First-principles data

RPBE gives Co₄Pt₅(301) surface (I4/mmm, tetragonal) (remark: on (301), O next to Co, H to Pt) a DFT-RPBE H₂O dissociation barrier starting from the gas-phase molecule of 0.60 eV, a RPBE activation energy for H₂O* dissociation of 0.85 eV, a RPBE transition-state energy for H₂O dissociation of 0.596 eV and a DFT-RPBE energy of side-by-side H₂O dissociation products of -0.47 eV.
In experiments on Ca2V2O7 (P-1), the band gap is 2.67 eV (powder, UV-visible absorption edge). r²SCAN gives calcium pyrovanadate (P2₁/c, monoclinic) a calculated electronic band gap of 3.78 eV.
r²SCAN+rVV10 gives Cu₂SiTe₄Zn(001) surface (I4̄2m, tetragonal) (remark: about 0.3 eV more on a face of like energy) an electron affinity (semilocal DFT) of 3.82 eV and an ionisation potential from a semi-local functional of 4.45 eV.
r²SCAN predicts that BiMoO₄(010) surface (Pna2₁, orthorhombic) has a work function φ of 4.59 eV.
r²SCAN+rVV10 gives GeO₄Si (P3₁21, trigonal) a bulk modulus of 46 GPa.
LDA predicts that La4CoIn (F-43m) has a net magnetic moment μ of 0.00 μ_B/atom.
r²SCAN+rVV10 gives Co₂Fe₇ (P3̄m1, trigonal) an enthalpy of formation of -0.11 eV/atom.
band alignment in G0W0 (on r²SCAN's bands) predicts that C₄Ga₄Ge(101̄0) surface (P6₃mc, hexagonal) has a G0W0 ionization potential of 4.98 eV and a G0W0 electron affinity of 3.40 eV.